First-principles data

trigonal NaMo6S8 in P-3
functional: r²SCAN
remark: the magnetic order is undecided
magnetization M: 0.06 μB per atom

cubic MgZr in Pm-3m
functional: r²SCAN
ΔEf: 0.08 eV atom⁻¹

hexagonal Ba3IrN3 in P63/m
functional: r2SCAN+rVV10
magnetization M: 0.00 μB per atom

paraelectric SbSI
functional: r2SCAN+rVV10
mean atomic volume: 30.1 Å³/atom
observed: volume = 29.73 Å³/atom (diffraction)

triclinic NbSe2Cl2 in P-1
functional: derived from perturbation theory for the dielectric response (r2SCAN)
birefringence in the layer plane: 0.053

B19 MoRh
functional: PBEsol
ωln: 20.5 meV
intrinsic London penetration depth: 35 nm
ξ_clean: 344 nm
Fermi-surface variation of the superconducting energy gap Δ: 88 %
λep⟨(ħω)²⟩: 237 meV²

cubic Y4PtGa12 in Im-3m
functional: r²SCAN
ΔEf: -0.67 eV atom⁻¹

Hg3GeF6 in P2/m
functional: HSE06
theoretical minimum direct band gap: 1.79 eV

rhombohedral LiGeBr3 in R3c, carriers: both
functional: HSE06 with spin-orbit coupling where it matters
me*: 1.06 m₀

beta-B2O3 in Cmc21
functional: r²SCAN
m*_DOS,e: 0.63 m₀
lightest principal electron mass: 0.48 m₀
heaviest principal electron mass: 0.92 m₀
energy of the next band above the CBM at the same k-point, relative to the CBM: 0.78 eV
valence-band DOS effective mass: 7.60 m₀
smallest principal effective mass of holes: 2.36 m₀

orthorhombic ScOCl in Pmmn
functional: r²SCAN
m*_DOS,e: 4.46 m₀
lightest principal electron mass: 0.88 m₀
energy of the next band above the CBM at the same k-point, relative to the CBM: 0.11 eV
valence-band DOS effective mass: 3.05 m₀
smallest principal effective mass of holes: 1.25 m₀
mh* along the heaviest direction: 5.68 m₀

rhombohedral Ru3RhGe4 in R3
functional: r²SCAN
vF (rms): 2.31 10⁵ m/s

monoclinic Bi4Ti3O12 in Cc
functional: r²SCAN
ΔEf: -2.29 eV atom⁻¹

triclinic LiPHF5 in P-1
functional: r²SCAN
ΔEf: -2.51 eV atom⁻¹

tetragonal TlReO4
functional: HSE06
theoretical minimum direct band gap: 3.82 eV

rhombohedral YInTe3 in R3m, temperature: 300
functional: Boltzmann equation in PET-MAD, on a structure that the potential relaxed and DFT didn't
coherence fraction κC/κL at room temperature (MLIP, BTE): 1 %
relative contribution of four-phonon processes to the scattering of heat-carrying modes at room temperature, from the Boltzmann transport equation with a machine-learned potential: 10 %
Λ at κ_cum/κL = 0.5 (MLP-based phonon BTE, 300 K): 46.7 nm

monoclinic Na4Zr3S14 in C2/c
functional: HSE06
theoretical minimum direct band gap: 2.43 eV

orthorhombic Ti3MoB2 in Amm2
functional: r²SCAN
ΔEf: -0.57 eV atom⁻¹

SrPtO3 in Cmcm, temperature: 300
functional: Boltzmann equation in PET-MAD, on a structure that the potential relaxed and DFT didn't
directionally averaged lattice contribution to the thermal conductivity at room temperature (MLFF + BTE): 28.15 W/m-K
κL along the highest-κL direction (BTE, MLIP, 300 K): 45.78 W/m-K
min. principal κL (300 K, BTE, MLIP): 13.94 W/m-K
ratio of largest to smallest principal lattice thermal conductivity at room temperature from the phonon Boltzmann equation with a machine-learnt potential: 3.28
directionally averaged lattice thermal conductivity κL of the isotopically pure crystal at room temperature from the phonon BTE with an ML potential: 28.52 W/m-K
mean relative phonon linewidth at room temperature (BTE, machine-learning potential): 0.8 %

Na2SrGeO4 in Cmc21
functional: G₀W₀@r2SCAN (with r2SCAN's spin-orbit coupling added)
theoretical smallest direct gap from G0W0 with spin-orbit coupling: 6.18 eV
theoretical G0W0+SOC direct–fundamental gap difference: 0.00 eV

orthorhombic Na4Mg4Bi3Sb in Pmc21
functional: r2SCAN+rVV10
mean atomic volume: 27.1 Å³/atom

hexagonal Y4GaAlSi6 in P-6m2
functional: r²SCAN
electronic DOS g(EF): 0.525 per eV per atom

Ba2OTe in P4/nmm
functional: r2SCAN+rVV10 with independent particles and HSE06's gap, at 589 nm
double refraction at 589 nm (if that is longer than the direct-gap wavelength): 0.090
index of refraction at λ = 589 nm (if hν is below the direct bandgap): 2.34

KIn2PS2 in P-4m2
functional: r2SCAN+rVV10
theoretical minimum direct band gap: 1.58 eV